Simulation summary

At the LDA level, cubic Mn3Pt (Pm-3m, no. 221) (up-up-down spin configuration) shows a density of states N(E) averaged over approximately E_F ± 0.2 eV of 0.680 states/eV per atom, an average v_F of 3.665 10⁵ m/s, a spin polarization ratio near the Fermi energy of -11.89 % and a largest local spin magnetic moment μ_spin of 2.391 μ_B. Experimentally, Mn3Pt (Pm-3m) has an ordered moment of 3 μB (for Mn, give or take 0.3, at 77 K, by neutron diffraction, on a powder).